tetragonal ordered CuS$_{0.5}$Te$_{0.5}$ (P$\bar{4}$m2, #115) / LDA / Debye temperature from elastic constants: 163.4 K
D022 titanium trialuminide / r2SCAN / Debye temperature from elastic constants: 698.1 K; vs observed: Debye temperature = 681 K (single crystal, 295 K, from elastic constants, ultrasonic velocities)
orthorhombic MoGaO$_4$ (Cmmm, #65) / PBEsol / Debye temperature from elastic constants: 651.4 K
orthorhombic In$_6$As$_5$Sb (Pmm2, #25) / PET-OMat-S+D3(BJ) (machine-learned potential) / Debye temperature from elastic constants: 220.3 K
monoclinic GaAl$_6$Sb$_3$As$_4$ (C2/m, #12) / PBEsol / Debye temperature from elastic constants: 283.4 K
BaFe2O6 (P-31m) / PBEsol (remark: not the ground state) / Debye temperature from elastic constants: 408.5 K
tetragonal TiZn$_2$Ge (P4/mmm, #123) / HSE06 / Debye temperature from elastic constants: 418.9 K
monoclinic In$_5$GaAs$_2$Sb$_4$ (C2, #5) / PET-OMAD-S (machine-learned potential) / Debye temperature from elastic constants: 204.8 K
CdZn7S7Se (P3m1) / PBEsol / Debye temperature from elastic constants: 318.4 K
orthorhombic ScSbS$_2$F$_2$ (Pmn2$_1$, #31) / rVV10 / Debye temperature from elastic constants: 231.0 K
trigonal ordered Hg$_{0.5}$Zn$_{0.5}$S (P3m1, #156) / LDA / Debye temperature from elastic constants: 231.9 K
monoclinic Ga$_2$AlSbAs$_2$ (Cm, #8) / PET-OMAD-S (machine-learned potential) / Debye temperature from elastic constants: 303.5 K